First-principles data

Sc2BI2 [R-3m] | optB86b-vdW | volume: 24.2 Å³/atom
NiRhGaGe [R3] | DFT (r2SCAN) | volume: 13.4 Å³/atom
rubidium monouranate [I4/mmm, No. 139] | DFT (r2SCAN) | volume: 19.0 Å³/atom
BaAgGe (barium silver germanide) [Immm, No. 71] | DFT (PBE) | volume: 29.5 Å³/atom
La-Ni compound LaNi2 [P6/mmm, No. 191] | DFT (r2SCAN) | volume: 19.1 Å³/atom [measured: LaNi2 (Fd-3m): volume 16.56 Å³/atom (diffraction)]
Na-La-Th compound Na3La2Th [P-3m1, No. 164] | DFT (r2SCAN) | volume: 36.4 Å³/atom
Lu-Y-Pt-In compound Lu3Y2Pt2In [I4cm, No. 108] | DFT (r2SCAN) | volume: 24.9 Å³/atom
K2LiYF6 (potassium lithium yttrium fluoride) [Fm-3m, No. 225] | DFT (r2SCAN) | volume: 14.7 Å³/atom